First-principles data

We ran TM on orthorhombic tungsten diphosphide and found that its density of states within about 0.2 eV of the Fermi level is 0.180 states/eV per atom.
We ran OFR2 on In₂CuAg₂Ni (#156) (-1.5% (0001) biaxial strain) and found that its density of states within about 0.2 eV of the Fermi level is 0.309 states/eV per atom.
When Pd₃LaB (#221) (keeping the YbPd₃B lattice) is calculated with LDA+U, the density of states within about 0.2 eV of the Fermi level is 0.875 states/eV per atom.
We ran LDA on Cu₃Ag (#59) (keeping the AgAl₃ lattice) and found that its density of states within about 0.2 eV of the Fermi level is 0.347 states/eV per atom.
When W₂TaS₄Se₂ (#8) (shear strain of +2.25% between the [100] and [010] directions) is calculated with r2SCAN+D3(BJ), the density of states within about 0.2 eV of the Fermi level is 0.331 states/eV per atom.
When U2Pt2In (P4/mbm) is calculated with HSE06 (remark: not the ground state), the density of states within about 0.2 eV of the Fermi level is 0.580 states/eV per atom, the spin polarisation near the Fermi level is -6.54 % and the largest spin moment on one atom is 1.968 μB.
When Al3S2 (R-3m) (on the lattice of Al3Se2) is calculated with PBEsol, the density of states within about 0.2 eV of the Fermi level is 0.211 states/eV per atom, the elastic constant C11 is 67.35 GPa, the elastic constant C12 is 15.60 GPa, the elastic constant C13 is 25.30 GPa, the elastic constant C33 is -26.45 GPa and the elastic constant C44 is 29.33 GPa.
When sodium zinc antimonide (NaZnSb) (#129) (under biaxial strain of +3% in the (001) plane, other dimensions fixed) is calculated with PBEsol, the density of states within about 0.2 eV of the Fermi level is 0.163 states/eV per atom, the energy relative to the unstrained cell is 9.892 meV/atom and the mean in-plane stress, positive in tension is 2.236 GPa.
We ran r2SCAN+rVV10 on NiPt₄Fe₅ (#47) and found that its density of states within about 0.2 eV of the Fermi level is 0.590 states/eV per atom, its spin polarisation near the Fermi level is -54.89 %, its largest spin moment on one atom is 3.282 μB and its orbital moment of the most magnetic element is 0.065 μB.
When orthorhombic strontium molybdate(IV) (under uniaxial strain of -0.75% in the [001] direction) is calculated with r2SCAN (remark: doubtful), the density of states within about 0.2 eV of the Fermi level is 0.399 states/eV per atom.
We ran PBEsol on TaCu5 (P-62m) and found that its density of states within about 0.2 eV of the Fermi level is 0.428 states/eV per atom.
We ran HISS on Al₃Fe₄Mn (#123) (remark: doubtful: it relaxed to a cell whose proportions differ from the given one's by over 8%) and found that its density of states within about 0.2 eV of the Fermi level is 0.205 states/eV per atom, its spin polarisation near the Fermi level is -6.30 % and its largest spin moment on one atom is 4.166 μB.
We ran PBEsol+SOC on YPt4Ag (F-43m) (on the lattice of CaPt4Ag) and found that its density of states within about 0.2 eV of the Fermi level is 0.690 states/eV per atom.
When Ca2W2N5 (C2/m) (+4.5% shear strain between [010] and [001]) is calculated with PBEsol, the density of states within about 0.2 eV of the Fermi level is 0.196 states/eV per atom, the energy relative to the unstrained cell is 5.136 meV/atom and the shear stress is 2.503 GPa.
When MnFe3PtNi (Pmm2) is calculated with PBEsol (remark: doubtful), the density of states within about 0.2 eV of the Fermi level is 0.943 states/eV per atom, the spin polarisation near the Fermi level is -14.37 %, the largest spin moment on one atom is 2.590 μB, the magnetocrystalline anisotropy (positive for an easy axis) is 0.030 meV/atom, the magnetocrystalline anisotropy per volume (positive for an easy axis) is 0.411 MJ/m³ and the orbital moment of the most magnetic element is 0.058 μB.
When Ga₃CuAgNi₃ (#25) (under 4 GPa) is calculated with r2SCAN, the density of states within about 0.2 eV of the Fermi level is 0.453 states/eV per atom.
When Cu₂PtMn (#123) is calculated with HSE06, the density of states within about 0.2 eV of the Fermi level is 0.160 states/eV per atom, the spin polarisation near the Fermi level is -5.73 % and the largest spin moment on one atom is 4.348 μB.
When GaAlTi₄ (#65) is calculated with r2SCAN, the density of states within about 0.2 eV of the Fermi level is 0.545 states/eV per atom.
When beta-cobalt is calculated with PBEsol, the density of states within about 0.2 eV of the Fermi level is 1.143 states/eV per atom, the mean Fermi velocity is 3.740 10⁵ m/s, the spin polarisation near the Fermi level is -74.04 %, the shear modulus (Hill average) is 115.3 GPa, the Young's modulus (Hill average) is 298.9 GPa and the elastic constant C11 is 333.6 GPa. When Co (Fm-3m) is measured, the Young's modulus is 199.7 GPa (β (fcc), 298 K) and the C11 is 225 GPa (298 K). When Co (P63/mmc) is measured, the shear modulus is 77.47 GPa (averaged experimental value referred to 0 K).
We ran HSE06 on Ni₄CuCo₃ (#10) and found that its density of states within about 0.2 eV of the Fermi level is 0.255 states/eV per atom, its spin polarisation near the Fermi level is -15.83 % and its largest spin moment on one atom is 2.150 μB.
When GaMnZrC (#187) is calculated with TASK, the density of states within about 0.2 eV of the Fermi level is 0.404 states/eV per atom, the spin polarisation near the Fermi level is 24.44 % and the largest spin moment on one atom is 2.952 μB.
We ran r2SCAN on Ag₅ZrLu₄ (#123) and found that its density of states within about 0.2 eV of the Fermi level is 0.756 states/eV per atom.
We ran r2SCAN-L on Co3PtAl4 (Pmmm) and found that its density of states within about 0.2 eV of the Fermi level is 0.443 states/eV per atom.
We ran PBEsol on SnLa₄Se₃ (#139) (under uniaxial strain of -1.5% in the [110] direction) and found that its density of states within about 0.2 eV of the Fermi level is 0.442 states/eV per atom, its energy relative to the unstrained cell is 1.358 meV/atom and its uniaxial stress, positive in tension is -0.990 GPa.